Calculated properties

Formula, Symmetry, System, measured, Method, Remark, Magnetization M [μB/atom]
Mn₂AgSnTe₄, I4̄2m, -, -, HSE06, -, 0.00
FePt₂Zn, P4/mmm, under biaxial strain of +1.2% in the (001) plane, -, PBEsol+SOC, -, 0.86
rutile vanadium(IV) oxide, -, -, -, WC, -, 0.33
Mn₈Co₁₀NiPd, I4/mmm, "biaxially strained by +2.4% in the (001) plane, cell otherwise fixed", -, r²SCAN, -, 1.94
VPt₃Se₆Te₂, P3m1, -, -, SOGGA, -, 0.13
β-BiFeO3, Pnma, at 4 GPa, "BiFeO3 (perovskite): saturation moment per atom = 0.01 μB (in a saturating field, 5 K, weak ferromagnetism of canted antiferromagnet, epitaxial film, SQUID magnetometry)", HSE06, not the ground state, 1.00
HfMnCoRh, F4̄3m, +1% axial strain in the [001] direction, -, WC, -, 1.25
MnCu4Sn, R3m, -, -, BEEF-vdW, -, 0.00
SrMnP, P4/nmm, at 1.5 GPa, -, PBEsol+SOC, -, 0.51
TaCo5, Cmmm, spins alternating (100) planes, -, r²SCAN, -, 0.00
MnFeSn, Pnma, -, -, vdW-DF, -, 1.92
Cu₄P₆N₁₂O, I4̄3m, -, -, PBEsol, -, 0.17
Co (cobalt metal), P4₁32, "biaxially strained by -4.5% in the (110) plane, cell otherwise fixed", unstrained Co (P63/mmc): saturation moment per atom = 1.716 μB, PBEsol, -, 1.55
Co₃Au₃Sn₂, Pm, "ε = +2% along [010], all other strain components zero", -, PBEsol, -, 0.00
NaMnAsO₄, I4̄, all spins aligned parallel, -, MS-PBEl, -, 0.71
MnPd₃PtNi₃, P4̄m2, -, -, LDA, doubtful, 0.67
Sc₂MnCo₃, P3̄m1, -, -, rVV10+SOC, -, 0.76
VNiSi3, Cmmm, -, -, PBEsol+SOC, -, 0.25
Sb₂CrO₂S₃, I4/mmm, alternating spin-up and spin-down (110) planes, -, r²SCAN, -, 0.00
V₂Pt₃S₄Se₆, P3m1, under biaxial strain of -0.75% in the (0001) plane, -, r2SCAN+D3(BJ), -, 0.15
PrCoSi, P4/nmm, -, -, PBEsol+SOC, -, 0.61
BaCoCu₂, R3̄m, -, -, v2-sregTM, -, 0.35
Li₂USe₃, C2/m, -, -, r²SCAN, -, 0.33
UBiTe, P4/nmm, "biaxially strained by +3% in the (001) plane, cell otherwise fixed", "unstrained UBiTe (P4/nmm): saturation moment per atom = 0.7333 μB (single crystal, along c, 2 K, VSM magnetisation against field)", HISS, -, 0.99
Pd₃Fe₂Co, Cm, -, -, PBEsol, -, 1.40
Mn₅Ga₆, Immm, -, -, r²SCAN, -, 1.46
CaGd₃Cd₁₂, P6̄m2, -, -, PBEsol, -, 1.38
Mn₂AlSi, I4/mmm, ferromagnetic, -, LDA, -, 0.94
Mn2Li3Au3, Pmmm, -, -, HSE06, not the ground state, 1.17
NbV₂Pb₆, C222, -, -, r²SCAN, -, 0.50
MgMn₄S₃Se₂, R3m, -, -, HSE12, not the ground state, 2.00
IrCr₂SbO₈, Cmmm, -0.75% axial strain in the [001] direction, -, PBEsol, -, 0.33